First-principles data

Hf2MnRh [P4/mmm], +0.8% uniaxial strain along [110] by DFT-HSE06 -> calculated band gap 0.00 eV
RbNaS [P-6m2] by DFT-r2SCAN (remark: doubtful) -> harmonic average of the effective mass of holes over crystal directions 0.959 m_e
Ruddlesden-Popper Rb3Cd2Cl7 by HISS+SOC -> cell volume per atom 30.1 Å^3/atom
rhombohedral CsGeCl3 [R3m] by TPSS -> calculated direct gap Eg,dir 2.392 eV
Sb2Se2ICl [C2/m] by rVV10 -> formation energy from the elements -0.55 eV per atom
Sr2BiO2 [I4/mmm] by DFT-r2SCAN -> ρ_calc 5.858 g/cm3, nearest-neighbor distance averaged over all atoms 2.668 Å, unit-cell parameter a 4.430 Å, unit-cell parameter c 12.02 Å, average nearest-neighbor distance at the 4-coordinate O site 2.402 Å
Rb3NaAuICl2 [Pm], +0.75% shear strain between [100] and [010] by DFT-r2SCAN -> E(ε) − E(0) 0.038 meV atom⁻¹, τ 0.044 GPa
BaGa2Se2Te2 [Cccm] by DFT-PBEsol -> Hill-averaged shear modulus GH 15.61 GPa, isotropic Young's modulus in the Voigt–Reuss–Hill (VRH) scheme 39.27 GPa, ν_VRH 0.258, polycrystalline longitudinal sound velocity 3.028 km/s, transverse acoustic velocity vT in polycrystalline form 1.730 km/s
NiAs-type SnCu [P63/mmc] by DFT-r2SCAN (remark: without LO-TO splitting) -> highest optical phonon frequency at Γ 230 cm-1
SrHOI [P63mc], -1% biaxial strain in the (0001) plane by DFT-PBEsol -> cell volume per atom 21.6 Å^3/atom
Zr5Ni3 [P4/mmm] by DFT-r2SCAN -> elastic tensor component C33 163.5 GPa, elastic tensor component C44 42.53 GPa, ν_VRH 0.356, polycrystalline longitudinal sound velocity 4.970 km/s, transverse acoustic velocity vT in polycrystalline form 2.349 km/s, ΘD (elastic) 300.0 K
beta-ZrSi by HISS -> near-Fermi-level density of states (DOS, window half-width ≈ 0.2 eV) 0.202 states/eV per atom
HfPtCu4 [F-43m] by SOGGA11 -> near-Fermi-level density of states (DOS, window half-width ≈ 0.2 eV) 0.490 states/eV per atom
TiW3N4 [P-6m2] by DFT-PBEsol -> cell volume per atom 9.8 Å^3/atom
ScNi5Al4 [P4/mmm] by DFT-PBEsol -> cell volume per atom 12.4 Å^3/atom
Al5P3AsSb [R3m] by DFT-PBEsol (remark: doubtful) -> average lattice thermal conductivity at 300 K 22.26 W/(m·K), c-axis lattice thermal conductivity at 300 K 8.882 W/(m·K), average κL at 300 K (isotopically pure) 22.36 W/(m·K)
Cd2HgZnSe4 [Amm2] by DFT-HSE06 (remark: doubtful: it includes the strain energy of another functional's geometry) -> formation energy from the elements -0.65 eV per atom
Na2SnCl4F2 [C2/m] by DFT-r2SCAN (remark: doubtful: the cell and its end members may not have kept one structure) -> E_mix (ref. Na2SnF6 and Na2SnCl6, both P-31m) 15.18 meV atom⁻¹
NbRh5 [Cmmm], +1.2% biaxial strain in the (001) plane by DFT-HSE06 -> near-Fermi-level density of states (DOS, window half-width ≈ 0.2 eV) 0.507 states/eV per atom, E(ε) − E(0) 5.673 meV atom⁻¹, average in-plane stress (σxx + σyy)/2 (tensile > 0) 5.328 GPa
Ba3SrTa2O9 [P-3m1] by MN15 -> calculated band gap 6.64 eV
NiAlSb [F-43m] by HISS (remark: without LO-TO splitting) -> highest optical phonon frequency at Γ 244 cm-1
Ta2Nb [I4/mmm] by HSE03+SOC -> near-Fermi-level density of states (DOS, window half-width ≈ 0.2 eV) 1.246 states/eV per atom, average vF 4.979 10⁵ m/s
Ta3MoGa2C2 [P3m1] by r2SCAN+SOC -> calculated band gap 0.00 eV
BSF [Amm2] by PBEsol+D3(BJ) -> calculated band gap 2.41 eV
AlScGe2O7 [C2] by DFT-r2SCAN -> electron effective mass m* 0.44 m_e
YTi2TaO8 [I-4m2], on the lattice of LaTi2TaO8 by DFT-HSE06 -> calculated band gap 4.14 eV
ScNiSn [F-43m] by DFT-PBEsol -> near-Fermi-level density of states (DOS, window half-width ≈ 0.2 eV) 1.059 states/eV per atom, average vF 2.853 10⁵ m/s, Hill-averaged shear modulus GH 45.36 GPa, isotropic Young's modulus in the Voigt–Reuss–Hill (VRH) scheme 119.1 GPa, elastic tensor component C11 189.0 GPa, elastic tensor component C12 64.17 GPa
Ca4La2AlInO2 [I4/mmm] by DFT-r2SCAN -> formation energy from the elements -1.53 eV per atom
CsCoO2 [P4/nmm] by DFT-PBEsol (remark: not the ground state; doubtful: it relaxed to a cell whose proportions differ from the given one's by over 8%) -> formation energy from the elements -1.05 eV per atom
BaSr5SSe3Te2 [Cm], -0.8% uniaxial strain along [100] by DFT-HSE06 -> unit-cell parameter a 19.73 Å, lattice parameter b 4.543 Å, unit-cell parameter c 9.118 Å, ρ_calc 4.586 g/cm3, nearest-neighbor distance averaged over all atoms 3.151 Å, distance from barium to the closest atom in its first coordination shell 3.218 Å
Zr2CS MAX phase [P63/mmc], -1.5% biaxial strain in the (10-10) plane by PET-OMat-S (machine-learned potential) -> cell volume per atom 15.2 Å^3/atom; vs expt.: unstrained Zr2CS (P63/mmc): volume = 15.12 Å³/atom (diffraction)
Rh3PdGa2 [P-3m1] by PET-OMat-S (machine-learned potential) -> formation energy from the elements -0.44 eV per atom